DFT results

When In1 Lu1 N3 Sc1 (space group Imm2) is calculated with PET-OMAD-S (machine-learned potential), the Voigt–Reuss–Hill shear modulus is 118.8 GPa, the Young's modulus (Voigt–Reuss–Hill average) is 296.3 GPa, the Hill-averaged Poisson ratio is 0.246, the longitudinal sound velocity vl (polycrystalline) is 6.419 km s⁻¹, the isotropic aggregate VS is 3.724 km s⁻¹ and the Debye temperature from elastic constants is 534.9 K.
When Cd3 S2 Se1 (space group I-4m2) is calculated with PET-OMat-S (machine-learned potential), the Voigt–Reuss–Hill shear modulus is 16.73 GPa, the Young's modulus (Voigt–Reuss–Hill average) is 45.16 GPa, the c11 is 78.10 GPa, the c12 is 28.72 GPa, the c13 is 43.64 GPa and the c33 is 63.01 GPa.
We ran PBEsol on In1 N1 (remark: doubtful) and found that its Voigt–Reuss–Hill shear modulus is 52.80 GPa, its Young's modulus (Voigt–Reuss–Hill average) is 140.1 GPa, its c11 is 212.6 GPa, its c12 is 108.0 GPa, its c13 is 88.37 GPa and its c33 is 221.5 GPa. In experiments on it, the C12 is 104 GPa (298 K). In experiments on In1 N1 (P63mc), the C11 is 225 GPa (film, grazing-incidence inelastic x-ray scattering), the C13 is 108 GPa (film, grazing-incidence inelastic x-ray scattering) and the C33 is 265 GPa (film, grazing-incidence inelastic x-ray scattering).
We ran MACE-MPA-0 (machine-learned potential) on Ca1 O8 Rh3 Sr1 (space group R3m) and found that its Voigt–Reuss–Hill shear modulus is 33.10 GPa, its Young's modulus (Voigt–Reuss–Hill average) is 90.02 GPa, its c11 is 175.4 GPa, its c12 is 103.7 GPa, its c13 is 73.47 GPa and its c33 is 132.4 GPa.
We ran SevenNet-l3i5 (machine-learned potential) on Ge4 Ni1 Ru1 (space group R-3m) and found that its Voigt–Reuss–Hill shear modulus is 7.47 GPa, its Young's modulus (Voigt–Reuss–Hill average) is 22.00 GPa, its c11 is 144.0 GPa, its c12 is 130.2 GPa, its c13 is 111.8 GPa and its c33 is 172.1 GPa.
We ran PBE on Mg1 Se1 (space group F-43m) (with the lattice vectors of MgS) and found that its Voigt–Reuss–Hill shear modulus is 9.73 GPa, its Young's modulus (Voigt–Reuss–Hill average) is 28.07 GPa, its c11 is 86.36 GPa, its c12 is 78.62 GPa and its c44 is 17.71 GPa.
We ran SevenNet-0 (machine-learned potential) on Mg1 O6 Sn2 Zn1 (space group R3) and found that its Voigt–Reuss–Hill shear modulus is 51.06 GPa, its Young's modulus (Voigt–Reuss–Hill average) is 136.9 GPa, its c11 is 254.8 GPa, its c12 is 124.8 GPa, its c13 is 89.00 GPa and its c33 is 194.2 GPa.
We ran PET-OMat-S (machine-learned potential) on Mo2 Nb1 Ta1 (space group Fm-3m) and found that its Voigt–Reuss–Hill shear modulus is 57.27 GPa, its Young's modulus (Voigt–Reuss–Hill average) is 157.9 GPa, its c11 is 342.5 GPa, its c12 is 154.3 GPa, its c44 is 40.58 GPa and its Hill-averaged Poisson ratio is 0.379.
When MnWSi2 (space group Amm2) is calculated with PET-OMat-S (machine-learned potential), the Voigt–Reuss–Hill shear modulus is 75.47 GPa, the Young's modulus (Voigt–Reuss–Hill average) is 201.0 GPa, the Hill-averaged Poisson ratio is 0.332, the longitudinal sound velocity vl (polycrystalline) is 5.666 km s⁻¹, the isotropic aggregate VS is 2.842 km s⁻¹ and the Debye temperature from elastic constants is 402.5 K.
We ran r²SCAN+rVV10 on Al2 Nb1 O12 Sr4 Ta1 (space group I4/mmm) and found that its Voigt–Reuss–Hill shear modulus is 124.2 GPa, its Young's modulus (Voigt–Reuss–Hill average) is 305.4 GPa, its c11 is 369.1 GPa, its c12 is 115.9 GPa and its c13 is 106.1 GPa.
When Te-I is calculated with PET-MAD-S 1.6+D3(BJ) (machine-learned potential), the Voigt–Reuss–Hill shear modulus is 9.38 GPa, the Young's modulus (Voigt–Reuss–Hill average) is 24.61 GPa, the c11 is 28.15 GPa, the c12 is 11.55 GPa, the c13 is 21.90 GPa and the c33 is 48.59 GPa. Experiment gives Te (P3121) a shear modulus of 15.5 GPa (trigonal, polycrystal, 293 K), a Young's modulus of 41.2 GPa (291 K), a C11 of 32.57 GPa (trigonal, single crystal, 298 K), a C12 of 8.45 GPa (single crystal), a C13 of 24.9 GPa (single crystal) and a C33 of 71 GPa (single crystal).
We ran PET-OMat-S (machine-learned potential) on Ge2 Ni2 Pd1 Ru1 Si2 (space group Pm) and found that its Voigt–Reuss–Hill shear modulus is 65.19 GPa and its Young's modulus (Voigt–Reuss–Hill average) is 171.2 GPa.
When Ge9 Pb1 (space group R3m) is calculated with MACE-MPA-0 (machine-learned potential), the Voigt–Reuss–Hill shear modulus is 30.35 GPa, the Young's modulus (Voigt–Reuss–Hill average) is 78.45 GPa, the c11 is 109.3 GPa, the c12 is 41.39 GPa, the c13 is 37.31 GPa and the c33 is 115.9 GPa.
We ran EAM (force field) on isoferroplatinum (Pt3Fe) (remark: not the ground state) and found that its Voigt–Reuss–Hill shear modulus is 78.42 GPa, its Young's modulus (Voigt–Reuss–Hill average) is 214.9 GPa, its c11 is 346.4 GPa, its c12 is 239.4 GPa and its c44 is 101.3 GPa.
When Ge1 O4 Si1 (space group F-43m) is calculated with AM05, the Voigt–Reuss–Hill shear modulus is 36.90 GPa, the Young's modulus (Voigt–Reuss–Hill average) is 100.6 GPa, the c11 is 147.8 GPa, the c12 is 109.8 GPa and the c44 is 57.49 GPa.
When Hg2 Mg1 Te4 Zn1 (space group Pmm2) is calculated with PBEsol, the Voigt–Reuss–Hill shear modulus is 15.03 GPa, the Young's modulus (Voigt–Reuss–Hill average) is 40.31 GPa, the Hill-averaged Poisson ratio is 0.341, the longitudinal sound velocity vl (polycrystalline) is 3.124 km s⁻¹ and the isotropic aggregate VS is 1.534 km s⁻¹.
We ran PET-OMat-S (machine-learned potential) on ScBiMn2O6 (space group R3) and found that its Voigt–Reuss–Hill shear modulus is 58.23 GPa, its Young's modulus (Voigt–Reuss–Hill average) is 151.3 GPa, its c11 is 233.9 GPa, its c12 is 116.8 GPa, its c13 is 78.06 GPa and its c33 is 156.0 GPa.
We ran r2SCAN on Al1 Ga2 P2 Sb1 (space group P3m1) and found that its Voigt–Reuss–Hill shear modulus is 45.37 GPa, its Young's modulus (Voigt–Reuss–Hill average) is 113.0 GPa, its c11 is 140.3 GPa, its c12 is 43.47 GPa and its c13 is 34.54 GPa.
When Ca1 Mg1 Nb2 P4 (space group P4/mmm) (with the lattice vectors of CaMgTi2P4) is calculated with PBE, the Voigt–Reuss–Hill shear modulus is 60.72 GPa, the Young's modulus (Voigt–Reuss–Hill average) is 153.8 GPa, the c11 is 237.9 GPa, the c12 is 43.77 GPa, the c13 is 42.39 GPa and the c33 is 254.8 GPa.
We ran SevenNet-l3i5 (machine-learned potential) on Li2 Nb1 Se6 Ta1 (space group P4/m) and found that its Voigt–Reuss–Hill shear modulus is 17.02 GPa, its Young's modulus (Voigt–Reuss–Hill average) is 47.12 GPa, its c11 is 89.24 GPa, its c12 is 67.04 GPa, its c13 is 36.29 GPa and its c33 is 160.8 GPa.
When Bi4 Ca1 Sr1 Zn4 (space group P2/m) is calculated with SevenNet-l3i5 (machine-learned potential), the Voigt–Reuss–Hill shear modulus is 7.33 GPa and the Young's modulus (Voigt–Reuss–Hill average) is 20.43 GPa.
We ran Stillinger-Weber (force field) on Cd3 Hg1 Se2 Te2 (space group P3m1) and found that its Voigt–Reuss–Hill shear modulus is 22.23 GPa, its Young's modulus (Voigt–Reuss–Hill average) is 57.66 GPa, its c11 is 77.72 GPa, its c12 is 32.79 GPa, its c13 is 30.06 GPa and its c33 is 83.91 GPa.
We ran MACE-MPA-0 (machine-learned potential) on Hf1 O6 Pb2 Ta1 (space group P4/mmm) and found that its Voigt–Reuss–Hill shear modulus is 64.66 GPa, its Young's modulus (Voigt–Reuss–Hill average) is 171.9 GPa, its c11 is 299.0 GPa, its c12 is 99.47 GPa, its c13 is 104.5 GPa and its c33 is 294.6 GPa.
We ran LDA on Cl2 Sn1 (space group P-3m1) and found that its Voigt–Reuss–Hill shear modulus is 9.55 GPa, its Young's modulus (Voigt–Reuss–Hill average) is 25.18 GPa and its Hill-averaged Poisson ratio is 0.318.
We ran MACE-MPA-0 (machine-learned potential) on Br1 C1 Ta4 (space group P4mm) and found that its Voigt–Reuss–Hill shear modulus is 46.13 GPa, its Young's modulus (Voigt–Reuss–Hill average) is 122.3 GPa, its c11 is 220.9 GPa, its c12 is 79.92 GPa, its c13 is 66.16 GPa and its c33 is 190.3 GPa.
When In1 Sb3 Se2 Te4 (space group Cm) is calculated with PET-MAD-S 1.6 (machine-learned potential), the Voigt–Reuss–Hill shear modulus is 13.80 GPa and the Young's modulus (Voigt–Reuss–Hill average) is 34.85 GPa.
We ran SevenNet-l3i5 (machine-learned potential) on PtNi3Ti2Si2 (space group Pm) and found that its Voigt–Reuss–Hill shear modulus is 46.48 GPa and its Young's modulus (Voigt–Reuss–Hill average) is 128.0 GPa.
We ran PET-OMat-S (machine-learned potential) on Ru3Zr2N5 (space group R-3m) and found that its Voigt–Reuss–Hill shear modulus is 148.5 GPa, its Young's modulus (Voigt–Reuss–Hill average) is 379.8 GPa, its c11 is 526.4 GPa, its c12 is 196.8 GPa, its c13 is 190.6 GPa and its c33 is 391.0 GPa.
When Li2 Sr1 (space group Fd-3m) is calculated with PET-OMat-S (machine-learned potential), the Voigt–Reuss–Hill shear modulus is 2.30 GPa, the Young's modulus (Voigt–Reuss–Hill average) is 6.52 GPa, the c11 is 13.64 GPa, the c12 is 12.08 GPa, the c44 is 4.57 GPa and the Hill-averaged Poisson ratio is 0.414.
We ran PET-OMat-S (machine-learned potential) on Ag2 Nb1 O6 V1 (space group R3) and found that its Voigt–Reuss–Hill shear modulus is 15.80 GPa, its Young's modulus (Voigt–Reuss–Hill average) is 45.06 GPa, its c11 is 163.5 GPa, its c12 is 93.28 GPa, its c13 is 62.73 GPa and its c33 is 153.2 GPa.
When Mg1 O2 Zn1 (space group P3m1) is calculated with PBEsol, the Voigt–Reuss–Hill shear modulus is 43.11 GPa, the Young's modulus (Voigt–Reuss–Hill average) is 116.5 GPa, the c11 is 198.1 GPa, the c12 is 112.1 GPa and the c13 is 98.22 GPa.
We ran PBE on KI (space group Fm-3m) and found that its Voigt–Reuss–Hill shear modulus is 6.08 GPa, its Young's modulus (Voigt–Reuss–Hill average) is 15.35 GPa, its c11 is 24.45 GPa, its c12 is 3.95 GPa and its c44 is 4.22 GPa. As measured, KI (Fm-3m) has a shear modulus of 5.91 GPa (rock salt, single crystal, 300 K, Hill average of single-crystal constants, ultrasonic pulse), a Young's modulus of 14 GPa, a C11 of 27 GPa (single crystal, 298 K), a C12 of 4.5 GPa (ultrasonic pulse technique) and a C44 of 3.64 GPa (cubic, single crystal, 300 K).